We ran r2SCAN+D4 on a Sb₂Te₂S(0001) slab (R-3m) and found that its ionization energy is 5.00 eV. When Li2ZrO3 (C2/m) is calculated with HSE06, the calculated band gap is 5.78 eV. As measured, Li2ZrO3 (C2/c) has a smallest direct gap of 5.5 eV (powder, UV-vis diffuse reflectance). When NpRh4Zn3 (P4/mmm) is calculated with r2SCAN, the maximum local moment m_max is 2.80 Bohr magnetons, the magnetisation μ_0M is 0.27 T, the magnitude of the spin polarisation of the Fermi-level density of states is 63 % and the energy of the lowest non-ferromagnetic order relative to the ferromagnetic state is 20 meV per magnetic atom. When SrSn₃Te₄ (Pm) is calculated with HSE06, the calculated band gap is 0.57 eV. When Pb₂BiTe₂Se₂ (C2/m) is calculated with r2SCAN+rVV10, from the Fermi surface, the average plasma frequency is 2.19 eV. When Sr₂CuN₂ (I4/mmm) is calculated with r2SCAN, the ω_max(Γ) without LO-TO splitting is 654 cm-1, the frequency of the lowest-lying optical mode is 109 cm-1 and the root mean square phonon frequency ω_rms is 292 cm-1. When NbRu₃C (Pm-3m) is calculated with r2SCAN, the mass density is 10.36 g/cm3, the energy above the lowest-energy combination of other phases is 207 meV atom⁻¹, the E_coh per atom is 6.63 eV/atom and the DOS(E_F) is 0.70 per eV per atom. When GaAlN₂ (Pna2₁) is calculated with HISS, the calculated electronic band gap at the HISS level is 5.32 eV and the calculated E_g^dir − E_g (HISS) is 0.00 eV. We ran r2SCAN+rVV10 on the (10-14) surface of NaSb2Te4 (R-3m) and found that its surface energy σ is 0.31 J m⁻². When Cr₆O₁₁ (P-1) is calculated with r2SCAN+U, the shear elastic modulus is 115 GPa and the Young's modulus (Y) is 295 GPa. We ran r2SCAN on Y₂Sc₂Ge₂O (I4/mmm) and found that its formation enthalpy is -1.65 eV/atom. When Ba2ZnO3 (C2/c) is calculated with TASK, the calculated TASK band gap indirectness (E_dir − E_g) is 0.01 eV. We ran r2SCAN+rVV10 on a Na₃HgF₆(10-17) slab (R3) and found that its surface energy σ is 0.43 J m⁻². When Pd₄Au₃Ga (I4/mmm) is calculated with G0W0@r2SCAN, the excited-electron lifetime at 2 eV from one-shot GW is 11.8 fs, the electron inelastic mean free path λ at 2 eV in the G0W0 approximation is 12.9 nm, the electron inelastic mean free path λ at 5 eV in the G0W0 approximation is 2.53 nm, the quasihole lifetime at 2 eV from one-shot GW is 6.5 fs and the G0W0 hole inelastic mean free path at 2 eV is 1.3 nm. We ran r2SCAN on CaMnSe2 (R-3m) and found that its incompressibility is 61 GPa. We ran r2SCAN+rVV10 on V₃Mn₄Al (Pmmm) and found that its calculated band gap is 0.00 eV.